Computed values

tetragonal Pb₂RuNbO₆ in P4/mmm
functional: DFT-r2SCAN
net magnetic moment: 0.11 μB/atom

orthorhombic NiCdSn₈ in C222
functional: LDA (VWN)
density of states within about 0.2 eV of the Fermi level: 0.479 states/eV per atom

monoclinic ordered PdTe₀.₅Se₀.₅S in P2₁
functional: rVV10
formation energy: -0.30 eV/atom

monoclinic Hf₂WVO₈ in C2/m, under biaxial strain of -2% in the (001) plane
functional: DFT-PBE
density of states within about 0.4 eV of the Fermi level: 0.428 states/eV per atom
spin polarisation near the Fermi level: 64.68 %
largest spin moment on one atom: 2.061 μB
energy relative to the unstrained cell: 8.218 meV/atom
mean in-plane stress, positive in tension: -5.320 GPa

cubic TiNiSi in F4̄3m
functional: DFT-PBE
hole mass (harmonic mean over directions): 1.121 m_e
shear modulus (Hill average): 93.70 GPa
Young's modulus (Hill average): 235.0 GPa
elastic constant C11: 267.0 GPa
elastic constant C12: 105.1 GPa

rhombohedral Sb in R3̄m, uniaxial strain ε = +2.4% along [0001]
functional: DFT-PBE
energy relative to the unstrained cell: 1.145 meV/atom
uniaxial stress, positive in tension: 0.604 GPa

NiAs-type TiS, uniaxial strain ε = -1.5% along [112̄0]
functional: SevenNet-0 (machine-learned potential)
volume: 14.8 Å³/atom
experiment: unstrained TiS (P63/mmc): volume 15.18 Å³/atom (diffraction)

tetragonal MgTiO₃ in P4mm
functional: WC
calculated band gap: 2.87 eV
experiment: MgTiO3 (R-3): band gap 3.7 eV (298 K)

RhPt3O8 in P2/m
functional: DFT-PBE
formation energy: -0.55 eV/atom

tetragonal BaZrO₃ in I4/mcm, -1.5% [001] uniaxial strain, lateral dimensions fixed
functional: DFT-PBEsol
energy relative to the unstrained cell: 3.573 meV/atom
uniaxial stress, positive in tension: -5.155 GPa

triclinic LuAg₂GaO₄ in P1̄, C2/m atomic arrangement
functional: DFT-PBE
lattice constant a: 3.249 Å
lattice constant b: 5.577 Å
lattice constant c: 6.520 Å
density: 7.689 g/cm³
mean distance to the nearest neighbour: 2.077 Å

monoclinic MgSiO₃ in C2/m
functional: MACE-MPA-0 (machine-learned potential)
bulk modulus: 170 GPa
experiment: MgSiO3 (GdFeO3-type perovskite, Pnma): bulk modulus 254 GPa (isothermal, from high-pressure compression)